Calculated properties

When monoclinic HfPtS2Se2 (Pm, no. 6) (shear strain of +4.5% between the [010] and [100] directions) is calculated with HSE06@PBE, the computed smallest direct gap is 1.345 eV.
We ran PBE+D3(BJ) on HgZnS2 (P3m1) (+1% biaxial strain in the (10-10) plane) and found that its lowest optical phonon at the zone centre (negative if imaginary) is 25.83 cm⁻¹.
In experiments on unstrained SrTiO3 (Pm-3m), the Young's modulus is 285 GPa. In experiments on unstrained SrTiO3 (cubic perovskite, Pm-3m), the shear modulus is 117 GPa. When orthorhombic SrTiO3 (Cmcm, no. 63) (same cell size and shape as SrHfO3) is calculated with GGA-PBE, the shear modulus (Hill average) is 71.25 GPa and the Young's modulus (Hill average) is 168.2 GPa.
When orthorhombic Ba2YTaF12 (C222, no. 21) is calculated with HSE06@PBE, the computed smallest direct gap is 7.368 eV.
We ran PET-OMat-S (machine-learned potential) on VAs (P63/mmc) and found that its volume is 15.3 Å³/atom.
When cubic ordered Ge0.5Si0.5O2 (F-43m, no. 216) is calculated with GGA-PBE, the formation energy is -2.01 eV/atom.
We ran LDA on wurtzite BeS (remark: doubtful: it includes the strain energy of another functional's geometry) and found that its energy relative to the zinc blende structure is 1.43 meV/atom.
We ran LDA on an atomically thin sheet of MoTe2 (biaxial in-plane strain ε = +2.4%) and found that its electron affinity is 4.22 eV.
We ran GGA-PBE on Mn3Ir (P63/mmc) (+4.5% uniaxial strain along [1-100], other dimensions held) and found that its density of states within about 0.2 eV of the Fermi level is 1.133 states/eV per atom, its energy relative to the unstrained cell is 31.13 meV/atom and its uniaxial stress, positive in tension is 18.27 GPa.
We ran HSEsol on monoclinic Y2SnSiO7 (Cm, no. 8) (same cell size and shape as Y2GeSiO7) and found that its computed smallest direct gap is 5.444 eV.
We ran revTPSS on monoclinic Cu2InGaO4 (P2/m, no. 10) (remark: doubtful) and found that its hole mass (harmonic mean over directions) is 1.097 m_e.
We ran GGA-PBE on orthorhombic Na5LiS6 (Amm2, no. 38) and found that its lattice constant a is 5.317 Å, its lattice constant b is 13.13 Å, its lattice constant c is 7.578 Å, its density is 1.973 g/cm³, its mean distance to the nearest neighbour is 2.499 Å and its shortest distance from Li to its first shell of neighbours is 2.710 Å.